Simulation summary

| crystal | symmetry | case | theory | result | measured |
|---|---|---|---|---|---|
| IrNiCu | No. 107 | pressurized to 10 GPa | r2SCAN+SOC | V/N 12 Å^3/atom | - |
| Ba2BiTaO6 | C2/m | -1% uniaxial strain along [001] | PET-OMat-S (machine-learned potential) | V/N 16 Å^3/atom | - |
| SrZn2Cl4F2 | No. 12 | - | r2SCAN | mass per unit volume 3.420 g/cm³; mean nearest-neighbor separation 2.318 Å; lattice parameter a 11.50 Å; cell parameter along the b axis 4.076 Å; unit-cell edge length c 8.871 Å; lattice parameter β (conventional cell) 111.6 deg | - |
| orthorhombic nickel monosilicide | No. 62 | - | HSE06 | V/N 12 Å^3/atom | volume 12.10 Å³/atom (diffraction) |